Simulation summary

[r2SCAN+rVV10] MoTaLiO6 (space group #18): volume = 11.5 Å³ per atom
[r2SCAN] LaAgF4 (space group P4/mmm): formation energy = -3.31 eV per atom
[PBE0] CdPb2F6 (space group #164): theoretical least direct gap = 6.29 eV, density = 7.33 g/cm³
[r2SCAN] CrMnRbF6 (space group #216): volume = 14.6 Å³ per atom
[r2SCAN+U] K2Mn3V2O8(OH)2 (space group C2/m): volume = 12.7 Å³ per atom; vs measured: volume = 12.83 Å³/atom (293 K, diffraction)
[PBE] Fe4Co3Ga (space group R-3m): volume = 11.7 Å³ per atom
[r2SCAN] Re2NbZr (space group #225): formation energy = -0.30 eV per atom
[PBE] NaCeSi2N4 (space group I-4): largest atomic moment = 0.93 μB, magnetisation = 0.12 T, lead of parallel spins over the best other order = 1 meV per magnetic atom
[HSE06] CeSeSI2 (space group #12): theoretical least direct gap = 1.62 eV, theoretical band gap with spin-orbit coupling = 1.48 eV
[r2SCANh] MgAl2S4 (magnesium thioaluminate) (space group #7): theoretical least direct gap = 5.07 eV, density = 2.20 g/cm³, energy above competing phases = 7 meV/atom; vs measured: MgAl2S4 (Pnma): optical gap = 4.33 eV (at 13 K, by optical absorption, on a single crystal)
[r2SCAN] RhSc3Si3 (space group #12): volume = 17.4 Å³ per atom
[the RPA on two polymorphs (on PBEsol's orbitals)] CsCl-type rubidium iodide: energy above the other structure by the RPA = 26 meV per atom
[r2SCAN] TlK2BrF4 (space group #123): density = 4.91 g/cm³, cohesive energy = 3.36 eV/atom
[r2SCAN+U fit to orders, Monte Carlo] VCrO3F (space group #4): Curie temperature by the fit to orders = 196 K
[r2SCAN] Os2Th (space group #227): formation energy = -0.25 eV per atom
[HSE06] Ru2BaO6 (space group #162): theoretical band gap = 2.20 eV
[r2SCAN] Zr2YSi2 (space group #139): density = 5.16 g/cm³, energy above competing phases = 183 meV/atom, cohesive energy = 5.67 eV/atom, states at Fermi level = 0.93 per eV per atom
[r2SCAN] V5Cs2O13 (space group #107): formation energy = -2.57 eV per atom
[r2SCAN] BaAs2 (space group #7): formation energy = -0.98 eV per atom
[r2SCAN+rVV10] FeAgCl3 (space group #20): spin polarisation of a current along its best direction = 0.0 %, largest altermagnetic splitting = 0.00 eV, mean altermagnetic splitting = 0.000 eV, lead of the best altermagnetic order over the best other = -23.5 meV per magnetic atom
[r2SCAN] SrPa2O6 (space group Immm): density = 8.78 g/cm³, cohesive energy = 7.34 eV/atom
[HSE06] LiLa2RuO6 (space group P21/c): density = 6.48 g/cm³, energy above competing phases = -44 meV/atom
[HSE06] Mn2BaP2 (space group #139): theoretical least direct gap = 1.19 eV
[PBE] Rb2VMoF6 (space group Fm-3m): largest atomic moment = 2.19 μB, magnetisation = 0.07 T, size of the spin polarisation at Fermi level = 99 %
[PBE] U2CN (space group I41/amd): magnetic moment = 0.00 μB per atom
[r2SCAN] NiFe2Si6 (space group #65): formation energy = -0.21 eV per atom
[r2SCAN] hexagonal diamond elemental tin (space group #194): volume = 35.4 Å³ per atom; vs measured: Sn (I41/amd): volume = 27.06 Å³/atom (298 K, diffraction)
[r2SCAN] BiZrBa (space group #139): density = 6.36 g/cm³, energy above competing phases = 176 meV/atom, cohesive energy = 3.96 eV/atom, states at Fermi level = 0.82 per eV per atom
[r2SCAN] ReCeC2 (space group #62): formation energy = -0.23 eV per atom
[r2SCAN] HfEuO3 (space group #221): largest atomic moment = 6.88 μB, magnetisation = 1.17 T, lead of parallel spins over the best other order = 3 meV per magnetic atom
[DD-RSH-CAM with spin-orbit coupling] CsCdAs (space group P63/mmc): theoretical band gap = 0.63 eV
[r2SCAN] Fe2Na3O5 (space group #1): volume = 12.7 Å³ per atom